At the r2SCAN level, orthorhombic calcium yttrium oxide Ca₃YO₄ (Cmmm) shows a volume of 13.7 Å³/atom.
At the PBEsol level, the (20-21) facet of hexagonal lutetium hafnium beryllium germanide LuHf₃Be₄Ge₄ (P-6m2) shows a surface energy of 1.85 J/m2.
According to r2SCAN+rVV10, hexagonal Ba₃CaTe₂S₃ (P6₃/m) has a net moment of 0.00 μB/atom.
At the r2SCAN level, YZr3Ni5Sb5 (P1) shows a density of 7.38 g/cm³, an energy above competing phases of 10 meV/atom and a cohesive energy of 4.86 eV/atom.
According to r2SCAN, hexagonal Hf₂Ta₂C₂AsP (P6₃mc) has a volume of 14.5 Å³/atom.
According to r2SCAN, trigonal lanthanum platinum tantalum oxide LaPtTaO₆ (P312) has a density of 8.09 g/cm³, an energy above competing phases of 57 meV/atom and a cohesive energy of 6.34 eV/atom.
At the r2SCAN+U level, orthorhombic yttrium copper oxide YCuO₂ (Pnnm) shows a bulk modulus of 115 GPa.
At the Boltzmann equation in PET-MAD, on a structure that the potential relaxed and DFT didn't level, triclinic Ga₂OF₄ (P-1) (temperature: 300) shows a share of the lattice thermal conductivity that is tunnelling between modes at 300 K by the Boltzmann equation in a learned potential of 14.00 %, a share of the heat-carrying phonons' scattering that is by four-phonon collisions at 300 K by the Boltzmann equation in a learned potential of 10.0 %, a free path beyond which half of the heat is carried at 300 K by the Boltzmann equation in a learned potential of 13.8 nm, a lattice thermal conductivity along a at 300 K by the Boltzmann equation in a learned potential of 3.48 W/(m K), a lattice thermal conductivity along b at 300 K by the Boltzmann equation in a learned potential of 3.73 W/(m K) and a lattice thermal conductivity along c at 300 K by the Boltzmann equation in a learned potential of 4.89 W/(m K).
At the r2SCAN level, cubic YMgAu₂ intermetallic (Fm-3m) shows a volume of 20.5 Å³/atom.
In experiments on SrB2O4 (Pbcn), the refractive index is 1.65 (powder, at 589 nm, middle principal value, grain immersion). At the r2SCAN, of the electrons alone, at long wavelengths level, hexagonal SrB₂O₄ (P6₃/mcm) shows a birefringence of 0.046 and a refractive index of 1.476.
At the HSE06 level, Tl2Pd3Se4 (P21/c) shows a density of 8.30 g/cm³ and an energy above competing phases of 122 meV/atom.
According to r2SCAN+rVV10, orthorhombic cesium indium antimonide Cs₃InSb₂ (Immm) (temperature: 300) has a lattice thermal conductivity in its best direction at 300 K by the Boltzmann equation in r2SCAN of 0.35 W/(m K), a mean lattice thermal conductivity with one isotope of each element at 300 K by the Boltzmann equation in r2SCAN of 0.31 W/(m K), a share of the heat-carrying phonons' scattering that is by four-phonon collisions at 300 K by the Boltzmann equation in r2SCAN of 13.0 %, a free path beyond which half of the heat is carried at 300 K by the Boltzmann equation in r2SCAN of 12.1 nm, a lattice thermal conductivity along a at 300 K by the Boltzmann equation in r2SCAN of 0.30 W/(m K) and a lattice thermal conductivity along b at 300 K by the Boltzmann equation in r2SCAN of 0.29 W/(m K).